First-principles data

HfTa₃O₆ in R3̄ by r2SCAN meta-GGA => net magnetic moment 0.00 μB/atom
LiWN₂ in P6₃/mmc by GGA-PBE => volume 10.0 Å³/atom
Cs₂K₂BeP₂ in R3̄m by r2SCAN+rVV10 => density 2.74 g/cm³, energy above competing phases 11 meV/atom, cohesive energy 2.57 eV/atom
Cs₃BiF₆ in Fm3̄m by G0W0@r2SCAN (with r2SCAN's spin-orbit coupling added) => calculated least direct gap by G0W0 with spin-orbit coupling 6.92 eV, calculated excess of the least direct gap over the band gap by G0W0 with spin-orbit coupling 0.14 eV
MnPt₃O₆ in Cmmm, transition: Néel by r2SCAN+U fit to orders, mean field => mean-field Néel temperature by the fit to orders 46 K
potassium yttrium tetrafluoride (KYF₄) in I4₁/amd by optB86b-vdW => formation energy -3.84 eV/atom
WCoGe in Pnma, spin-restricted by r2SCAN meta-GGA => formation energy 0.10 eV/atom
Cs₄Pb₉ in I4mm by GGA-PBE => density 6.16 g/cm³, energy above competing phases 18 meV/atom, cohesive energy 2.45 eV/atom
Rb₃NiO₄ in I4̄2m by r2SCAN meta-GGA => net magnetic moment 0.12 μB/atom
CsFeO2 in I-42d, transition: Néel by r2SCAN fit to orders, mean field => mean-field Néel temperature by the fit to orders 1935 K
Cs₂LaLuO₄ in P3̄m1 by r2SCAN+rVV10 => volume 19.2 Å³/atom
zinc telluride (ZnTe) in P6₃/mmc by GGA-PBE => formation energy -0.26 eV/atom; vs experiment: ZnTe (zincblende, F-43m): formation enthalpy = -119.2 kJ/mol (298 K)
K₂ZnNi₃Se₄ in C2 by r2SCAN+rVV10 => density 5.05 g/cm³, energy above competing phases 70 meV/atom, cohesive energy 3.60 eV/atom
Mn₅O₉ in C2/m by r2SCAN+U => density 4.90 g/cm³, energy above competing phases 54 meV/atom, states at Fermi level 0.06 per eV per atom
copper indium selenide (CuInSe₂) in P3m1 by a Pourbaix diagram (r2SCAN, with tabulated energies of ions and oxides) => largest share of its atoms other than O and H that dissolve or leave as gas at pH 7 from −0.7 to 0.7 V 50 %, volume of the solids with oxygen that it turns into where it is least stable at pH 7 from −0.7 to 0.7 V, over its own 1.0, largest driving force to decompose in water at pH 7 from −0.7 to 0.7 V 0.59 eV per atom
KLiTe in P4/nmm by HSEsol => volume 29.1 Å³/atom; vs experiment: volume = 30.12 Å³/atom (diffraction)
La3O2S2 in R-3m by GGA-PBE => density 5.64 g/cm³, energy above competing phases 33 meV/atom, cohesive energy 6.43 eV/atom, states at Fermi level 0.28 per eV per atom
K₄MgCr₂F₁₁ in C2/c by r2SCAN+U => calculated least direct gap 1.41 eV
Li₇N₂F in Cmcm by r2SCAN meta-GGA => density 1.48 g/cm³, energy above competing phases 37 meV/atom, cohesive energy 3.10 eV/atom
AcCdInO₄ in P2₁/c by r2SCAN meta-GGA => density 8.34 g/cm³, energy above competing phases 92 meV/atom, cohesive energy 4.88 eV/atom
Y₂NiIr₆ in R3̄m by r2SCAN meta-GGA => bulk modulus 229 GPa
magnesium tetrahydroaluminate (MgAl₂H₈) in P1 by vdW-DF-cx => formation energy -0.02 eV/atom; vs experiment: MgAl2H8 (P-3m1): formation enthalpy = -80.33 kJ/mol, or -0.07569 eV/atom (powder, Calvet microcalorimetry)
wolframite-type iron(III) vanadate by r2SCAN+rVV10 => volume 9.8 Å³/atom; vs experiment: FeVO4 (Cmcm): volume = 11.86 Å³/atom (diffraction)
Na₃CeBiO₅ in C2/m by r2SCAN meta-GGA => net magnetic moment 0.00 μB/atom
Lu(OH)3 in P63/m by r2SCAN meta-GGA => calculated band gap 4.31 eV
SrAgP in P6₃/mmc, element: Sr by PBEsol, harmonic => lowest optical phonon at Γ (negative if imaginary) by PBEsol 79 cm⁻¹, highest phonon at Γ without the LO shift by PBEsol 253 cm⁻¹, lowest phonon among the waves that double the cell (negative if imaginary) by PBEsol 48 cm⁻¹, most imaginary phonon (negative, or 0 if there is none) by PBEsol 0 cm⁻¹, top of the phonon spectrum by PBEsol 311 cm⁻¹, mean phonon frequency by PBEsol 145 cm⁻¹
CaFe₂F₆ in P3̄1m by r2SCAN meta-GGA => volume 13.4 Å³/atom
Ba₂Sn in P6₃/mmc by r2SCAN meta-GGA => formation energy -0.72 eV/atom
BaAuF in P21/m by GGA-PBE => net magnetic moment 0.00 μB/atom
Cs3Rb3Au2(N3)4 in P2/m by HSE06 hybrid DFT => calculated least direct gap 2.25 eV
URuGe in Pnma by r2SCAN meta-GGA => density 12.12 g/cm³, energy above competing phases 14 meV/atom, cohesive energy 5.76 eV/atom, states at Fermi level 0.53 per eV per atom
AgCuHgI₄ in I4̄ by r2SCAN+rVV10 => calculated least direct gap 1.03 eV